Calculated properties

Compound, Space group, Case, Functional, Remark, Result, lab value
monoclinic V2WTiO8, Pm, cell parameters taken from Nb2WTiO8, GGA-PBE, -, DOS within ~0.4 eV of EF 0.351 states/eV per atom; spin polarisation near the Fermi level 70.75 %, -
KTaO3, Pm-3m, +0.8% biaxial strain in the (111) plane, r²SCAN, -, E(ε) − E(0) 1.756 meV per atom; direction-averaged in-plane stress σip (positive for tension) 3.017 GPa, -
hexagonal zirconium monochloride (ZrCl), P63mc, -, r²SCAN, doubtful: it includes the strain energy of another functional's geometry, ΔE (vs. R-3m phase) 519.2 meV per atom, -
LiGaSSe, -, "nanosheet, cell parameters taken from InGaSSe", GGA-PBEsol, -, calculated smallest valence-to-conduction band gap at the same k-point 0.342 eV, -
Ge2Si, Fm-3m, -, SevenNet-l3i5 (machine-learned potential), -, frequency of the lowest Γ-point optical mode (negative values denote imaginary frequencies) 32.75 cm⁻¹, -
chalcopyrite copper gallium diselenide, -, at p = 4 GPa, GGA-PBEsol, -, frequency of the lowest Γ-point optical mode (negative values denote imaginary frequencies) 56.60 cm⁻¹, -
fluorite-type strontium fluoride, -, -0.5% equibiaxial strain in (110), GW (G₀W₀@PBE), -, calculated smallest valence-to-conduction band gap at the same k-point 10.34 eV, -
rhombohedral Cd2SeTe, R3m, -, PBEsol+D3(BJ), -, mean atomic volume 30.1 Å^3/atom, -
anatase TiO2, I41/amd, at 12 GPa, GGA-PBE, -, mean atomic volume 11.0 Å^3/atom, "TiO2 (I41/amd) at ambient pressure: volume = 11.35 Å³/atom (298 K, diffraction)"
trigonal GeBi3GaSe7, P3m1, -, r2SCAN+rVV10, -, E_f -0.38 eV/atom, -
BaCoF4, Cmc21, -0.5% biaxial strain in the (001) plane, DFT-LDA, -, maximum local spin moment 2.648 Bohr magnetons, "unstrained BaCoF4 (Cmc21): ordered moment = 3.4 μB (for Co, 4.7 K)"
Mn4N, Pm-3m, -, PW91, doubtful, mean atomic volume 10.5 Å^3/atom, volume = 11.57 Å³/atom (diffraction)
trigonal Ag8Cu7Al, P3m1, "+1.5% [11-20] uniaxial strain, lateral dimensions fixed", EAM (force field), -, E(ε) − E(0) 1.650 meV per atom; applied uniaxial stress (σ > 0 for tension) 2.280 GPa, -
monoclinic silver diphosphide (AgP2), P21/c, strained +1.5% in shear between [001] and [010], GGA-PBE, without LO-TO splitting, top zone-centre optical mode 454 cm⁻¹, -
cubic Sr2MnFeO6, Fm-3m, at p = 7.5 GPa, GGA-PBEsol, -, calculated energy band gap 0.00 eV, -
CdSn3O4, P4mm, -, optB88-vdW, -, calculated energy band gap 0.81 eV, -